Simulation summary

TiIrZn (space group P-3m1) / r2SCAN meta-GGA / ⟨ε2^inter⟩ (800–2500 nm) 35
VCo₃ (space group #221) / r2SCAN meta-GGA / volume per atom 10.8 Å³ per atom; vs lab value: VCo3 (P6/mmm): volume = 11.21 Å³/atom (diffraction)
FeRh₆Ir (space group #123) / r2SCAN meta-GGA / DOS at EF with SOC 0.86 per eV per atom / E_coh (SOC) 5.38 eV/atom
Li4Sr3Sb4 (space group Immm) / r2SCAN+rVV10 / ε2^inter(0.5 eV) 0.88 / ε2^inter(0.75 eV) 0.71 / ε2^inter(1 eV) 1.5 / ε2^inter(1.25 eV) 1.5 / ε2^inter(1.5 eV) 2.2 / ε2^inter(2 eV) 3.2
Cs₂SrCd₂S₄ (space group #12) / r2SCAN+rVV10 / formation energy -1.42 eV/atom
NpP₂BrO₈ (space group #2) / r2SCAN meta-GGA / valence band effective density of states Nv at 300 K 4.2e+20 per cm³ / VB1–VB2 splitting in the spin channel of the VBM 0.27 eV / E_VBM − E_VBM(opposite spin) 0.07 eV
ScTaVO₆ (space group #102) / r2SCAN+U / average spin moment ms per V site including the moments it induces 1 μB
Ti₆PtC₄ (space group #63) / r2SCAN meta-GGA / product of resistivity and electron mean free path along the least favourable axis 53.3 ×10⁻¹⁶ Ω m²
K₂SeI₆ (space group #87) / r2SCAN+rVV10 / me* (∥ ab) 0.71 mₑ / electron mass parallel to the c-axis 0.49 mₑ
TaNb₆Pd (space group #139) / r2SCAN meta-GGA / mean Bader atomic volume of tantalum 18.7 Å^3 / mean Bader atomic volume of niobium 17.0 Å^3 / mean Bader atomic volume of palladium 20.1 Å^3
Pa₄AmO₁₀ (space group #166) / r2SCAN meta-GGA / volume per atom 13.6 Å³ per atom
Zr₆AgIn₅ (space group #65) / r2SCAN meta-GGA / distance between the nearest zirconium and indium atoms 3.07 Å / distance between the nearest silver and indium atoms 3.09 Å
Pd3CuAg (space group P-1) / r2SCAN meta-GGA / product of resistivity and electron mean free path along the least favourable axis 16.5 ×10⁻¹⁶ Ω m²
KTl₃Cr₂O₈ (space group #164) / r2SCAN meta-GGA / density-of-states mass of conduction electrons 2.7 mₑ / effective density of states in the conduction band at 300 K 1.1e+20 per cm³ / energy separation to the next conduction band 0.00 eV / mh* 1.6 mₑ / hole density-of-states effective mass 1.6 mₑ / valence band effective density of states Nv at 300 K 5.2e+19 per cm³
Na₅GeAs₃ (space group #14) / r2SCAN meta-GGA / density-of-states mass of conduction electrons 2.1 mₑ / effective density of states in the conduction band at 300 K 7.5e+19 per cm³ / energy separation to the next conduction band 0.00 eV / mh* 1.2 mₑ / hole density-of-states effective mass 1.7 mₑ / valence band effective density of states Nv at 300 K 5.7e+19 per cm³
La₄Al₅Br₂ (space group #65) / r2SCAN meta-GGA / electronic density of states at the Fermi level N(EF) 0.42 per eV per atom
Ti₂Mn₂Co₂GeSi (space group #115) / r2SCAN meta-GGA / Bader partial charge averaged over Ti sites 1.31 e / Bader partial charge averaged over Mn sites -0.25 e / Bader partial charge averaged over Co sites -0.70 e / Bader partial charge averaged over Ge sites -0.44 e / Bader partial charge averaged over Si sites -0.27 e
Bi₂NiZrO₆ (space group #14) / r2SCAN+U / volume per atom 12.9 Å³ per atom
Pt2AuGa4 (space group C2/m) / r2SCAN meta-GGA / DOS at EF with SOC 0.33 per eV per atom
Ag₅AuZn₄ (space group #12) / r2SCAN meta-GGA / ε2^inter(3 eV) 5.8 / ε2^inter(5 eV) 3.3
CaSn₅ (space group #65) / r2SCAN meta-GGA / electronic density of states at the Fermi level N(EF) 0.46 per eV per atom
Y₂PdAs₂ (space group #186) / r2SCAN meta-GGA / electronic density of states at the Fermi level N(EF) 0.14 per eV per atom
ErAcPdSe₃ (space group #11) / r2SCAN+rVV10 (remark: 4f levels left out) / calculated band gap 0.34 eV
LaPdHg (space group P-62m) / r2SCAN meta-GGA / formation energy -0.79 eV/atom